Cd5Zn2Se2Te5 in R3m by SevenNet-l3i5+D3(BJ) (machine-learned potential) → volume 31.1 Å³/atom
Fe7SnAl4 in P-3m1 by MACE-MPA-0 (machine-learned potential) → volume 12.9 Å³/atom
LaY2RhPd2Al3 in Amm2, -3% strain applied along the [001] axis by PET-OMat-S (machine-learned potential) → volume 20.5 Å³/atom
Cu2InAlO4 in P2/m, pressurized to 1.5 GPa by DFT-LDA → volume 11.4 Å³/atom
ordered NiSi0.25Ge0.75 in Pm, (010) biaxial strain, ε = +1.5% by DFT (PBEsol) → volume 12.9 Å³/atom
InGa5P2As4 in Pm, (001) biaxial strain, ε = +1.2% by hybrid DFT (HSE06) → volume 23.3 Å³/atom
MnRhCoGe in F-43m, -1% strain applied along the [111] axis by DFT (r2SCAN) → volume 12.7 Å³/atom
Y4AuAsSe2 in P2/m by DFT (PBEsol) → volume 23.8 Å³/atom
Co4Al3Si in R3 by DFT (r2SCAN) → volume 11.4 Å³/atom
Ru2Al3 in I4/mmm, -0.75% strain applied along the [100] axis by DFT (r2SCAN) → volume 13.5 Å³/atom
Sn3SiS4Se4 in P2/m, (100) biaxial strain, ε = +0.75% by HSE06+D3 → volume 24.4 Å³/atom
PdPtCu2O4 in P2/m, -2% strain applied along the [001] axis by MACE-MPA-0 (machine-learned potential) → volume 11.4 Å³/atom
AtBr2F in Cmc21 by HSE06+D3 (remark: doubtful: it relaxed to a cell whose proportions differ from the given one's by over 8%) → volume 31.5 Å³/atom
BaCoRh4P2 in Immm by PET-OMat-S (machine-learned potential) → volume 16.0 Å³/atom
MgCuAlTe3 in Cm by N12 → volume 28.9 Å³/atom
MgCu2-type ScNi2, -2% strain applied along the [001] axis by DFT (PBEsol) → volume 13.1 Å³/atom; vs observed: unstrained ScNi2 (Fd-3m): volume 13.84 Å³/atom (diffraction)
wurtzite-stannite copper cadmium germanium sulfide in Pmn21 by hybrid DFT (HSE06) → volume 20.1 Å³/atom; vs observed: volume 19.85 Å³/atom (diffraction)
In2AgP in Cmcm by PET-OMAD-S (machine-learned potential) (remark: doubtful: it relaxed to a cell whose proportions differ from the given one's by over 8%) → volume 21.1 Å³/atom
Mn2Fe3Rh2Ni3 in P4/mmm by PET-OMat-S (machine-learned potential) → volume 12.0 Å³/atom
Rb2Au6SnPb in R3m by DFT (PBEsol) → volume 28.3 Å³/atom
copper iron sulfide in P-4m2 by WC (remark: doubtful) → volume 16.0 Å³/atom; vs observed: volume 18.03 Å³/atom (diffraction)
Ta2GaSi in P63/mmc by SOGGA → volume 17.0 Å³/atom
Pd2NiSn in P4/mmm by DFT (r2SCAN) → volume 15.0 Å³/atom
NbRuMo6 in P4/mmm by DFT (PBEsol) → volume 15.4 Å³/atom